DSH run on silver tetrathiophosphate in Pmn2_1, #31 finished: calculated width of the largest electronic gap close to EF = 2.675 eV, calculated E_gap (HOMO-LUMO) = 2.675 eV; vs experiment: band gap = 2.43 eV (powder, diffuse reflectance)